DFT results

Al2BAs3 (space group P3m1, #156), ε_[0001] = +0.5%, uniaxial; DFT-PBEsol (remark: without LO-TO splitting); maximum zone-center phonon frequency (no LO-TO splitting) 624 cm^-1
GaLaSi (space group I41md, #109); DFT-PBEsol (remark: without LO-TO splitting); maximum zone-center phonon frequency (no LO-TO splitting) 358 cm^-1
fluorite-type lutetium dihydride; PET-OMat-S (machine-learned potential) (remark: without LO-TO splitting); maximum zone-center phonon frequency (no LO-TO splitting) 1185 cm^-1 [experiment: highest zone-centre phonon 1200 cm⁻¹ (powder, Raman spectroscopy)]
PdRbO6Br (space group P312, #149); DFT (r2SCAN); cell volume per atom 15.4 Å^3/atom
Pb4CdSe5 (space group R-3m); optB88-vdW (remark: doubtful: it includes the strain energy of another functional's geometry); formation enthalpy -0.56 eV per atom
BiCd2YO6 (space group R3, #146); HISS; Debye temperature from elastic wave velocities 417.1 K
ScCu3 (space group P63/mmc); hybrid DFT (HSE06); formation enthalpy -0.15 eV per atom
TaBa2RbO5 (space group Immm, #71), +1.6% equibiaxial strain in (010); DFT (r2SCAN); calculated smallest direct gap 3.639 eV
Ge2STe (space group Cm), +1% biaxial strain in the (100) plane; SCAN; calculated band gap E_g 0.47 eV
WSTe (space group P-3m1); DFT (LDA); mean density of states in a window of roughly ±0.2 eV centred on E_F 0.326 states/eV per atom
Ba2CaWO6 (barium calcium tungstate) (space group C2/m, #12); hybrid DFT (HSE06); calculated smallest direct gap 4.360 eV [experiment: Ba2CaWO6 (I4/m): band gap 3.6 eV (powder, diffuse reflectance)]
KRb3Fr2H6 (space group Cm, #8); PET-MAD-S 1.6 (machine-learned potential); modulus of rigidity (Hill average) 9.34 GPa; VRH Young's modulus 22.75 GPa; ω_max(Γ) of the simulation cell 713.5 cm^-1; E_mix (ref. FrK2H3 and FrRb2H3, both P-3m1) 1.246 meV/atom; Hill-averaged Poisson ratio 0.218; polycrystalline longitudinal sound velocity 2.685 km/s
NaGeSb (space group R3m, #160); vdW-DF (remark: without LO-TO splitting); maximum zone-center phonon frequency (no LO-TO splitting) 205 cm^-1
Cu2ZrLaSb2 (space group P-3m1, #164); AM05 (remark: doubtful: the average over energy may be far from the value at the Fermi level itself, and can even change the other way); mean density of states in a window of roughly ±0.2 eV centred on E_F 0.437 states/eV per atom
CoScSi (space group P4/nmm, #129); WC; mean density of states in a window of roughly ±0.2 eV centred on E_F 0.664 states/eV per atom
AlGa2NP2 (space group I-4m2, #119), ε_[001] = -1.5%, uniaxial; hybrid DFT (HSE06); calculated smallest direct gap 1.655 eV
AgPt4MgSb (space group P4/mmm, #123); DFT-PBEsol; formation enthalpy -0.39 eV per atom
delafossite CuLaO2 (space group R-3m, #166); optPBE-vdW; cell volume per atom 18.5 Å^3/atom [experiment: volume 18.10 Å³/atom (diffraction)]
MoTi3Ge2 (space group P-3m1, #164); PET-OMat-S (machine-learned potential); bulk elastic modulus 154 GPa
CdCaOTe (space group P63mc, #186); hybrid DFT (HSE06); cell volume per atom 23.9 Å^3/atom
TeSe2 (space group C2, #5), ε_[010] = -1.6%, uniaxial; r2SCAN+D3(BJ); cell volume per atom 28.8 Å^3/atom
AlAu2In (space group P4/mmm, #123); DFT-PBEsol; mean density of states in a window of roughly ±0.2 eV centred on E_F 0.355 states/eV per atom; mean Fermi velocity ⟨v_F⟩ 10.87 10⁵ m/s; free-carrier plasma energy averaged over all directions 8.982 eV; basal-plane Drude plasma energy ħω_p 8.630 eV; Drude ħω_p (c-axis component) 9.647 eV; direction-averaged ρλ 7.771 10⁻¹⁶ Ω m²
Sn2Be2PAs3 (space group C2, #5); DFT-PBEsol; cell volume per atom 21.3 Å^3/atom
GaRhTiMg (space group F-43m, #216); DFT (r2SCAN); calculated smallest direct gap 1.460 eV
Ag4S3O3 (space group P1, #1), +2% equibiaxial strain in (100); r2SCANh (remark: doubtful); calculated smallest direct gap 0.799 eV
SrCaRh3Mg (space group R3m); DFT (r2SCAN); cell volume per atom 19.3 Å^3/atom
SrZrO2Te (space group P4mm); DFT-PBEsol; CBM effective mass 0.39 m_e
Bi2RbNaSe4 (space group C2, #5); DFT (r2SCAN); volumetric mass density 5.308 g/cm³; average nearest-neighbor distance 2.833 Å; unit cell dimension a 8.976 Å; b lattice parameter 9.336 Å; lattice parameter c 7.457 Å; angle between the a and c axes of the conventional cell 122.5 deg
Cu2PtNiSr4P4 (space group Imm2, #44), +2% equibiaxial strain in (001); DFT-PBEsol; strain-induced change in total energy 7.468 meV/atom; mean in-plane normal stress in the tension-positive convention 2.950 GPa
InCu4Mn (space group F-43m, #216); GAM; mean density of states in a window of roughly ±0.2 eV centred on E_F 0.411 states/eV per atom; spin polarization ratio near the Fermi energy 9.21 %; largest atomic spin magnetic moment 4.160 μ_B [experiment: InCu4Mn (P63mc): ordered moment 4.5 μB (for Mn, at 22 K, by neutron diffraction)]
Bi2Al2Ca (space group R-3m, #166); DFT (LDA); cell volume per atom 28.9 Å^3/atom
InCr2B2 (space group Cmmm, #65), ε_[010] = +1.5%, uniaxial; r2SCAN+rVV10; mean density of states in a window of roughly ±0.2 eV centred on E_F 0.705 states/eV per atom